First-principles data

According to r2SCAN meta-GGA, Ca₅O₄Te (P2₁/m) has a calculated direct band gap of 2.36 eV.
At the HSE06 hybrid DFT level, Zn₄TcN₅ (I4̄) shows a calculated direct band gap of 1.98 eV, a calculated energy gap including spin-orbit interaction of 1.96 eV, a theoretical density of 5.85 g/cm³ and an E_hull (compound itself excluded from the hull) of 138 meV atom⁻¹.
At the HSE06 hybrid DFT level, silver antimony selenide (AgSbSe₂) (Pnma) shows a calculated direct band gap of 1.58 eV.
According to HSE06 hybrid DFT, Gd₃Sb₅O₁₂ (I4̄3m) has a calculated direct band gap of 4.27 eV.
At the HSE06 hybrid DFT level, SrAgVO₄ (P2₁/c) shows a calculated direct band gap of 4.28 eV and a calculated energy gap including spin-orbit interaction of 4.09 eV.
According to HSE06 hybrid DFT, Na3YBr6 (P21/c) has a calculated direct band gap of 5.54 eV.
According to HSE06 hybrid DFT, cobalt(III) oxide (Co₂O₃) (Pbcn) has a calculated direct band gap of 3.58 eV.
According to HSE06 hybrid DFT, KNaBaO₂ (P2₁/m) has a calculated direct band gap of 4.19 eV.
At the HSE06 hybrid DFT level, MgGa₂GeP₄ (I4̄) shows a calculated direct band gap of 1.74 eV and a calculated energy gap including spin-orbit interaction of 1.63 eV.
According to HSE06 hybrid DFT, orthorhombic ZnSnN2 (Pna21) has a calculated direct band gap of 1.34 eV and a calculated energy gap including spin-orbit interaction of 1.34 eV.
At the HSE06 hybrid DFT level, In₇GaO₁₂ (C2/c) shows a calculated direct band gap of 2.69 eV.
At the HSE06+D3 level, Mo₂SeS₃ (P3m1) shows a calculated direct band gap of 1.85 eV, a calculated energy gap including spin-orbit interaction of 1.13 eV, a theoretical density of 5.92 g/cm³ and an E_hull (compound itself excluded from the hull) of 7 meV atom⁻¹. In the lab, Mo2SeS3 (alloy, P63/mmc) shows an optical gap of 1.79 eV (1 layer, photoluminescence).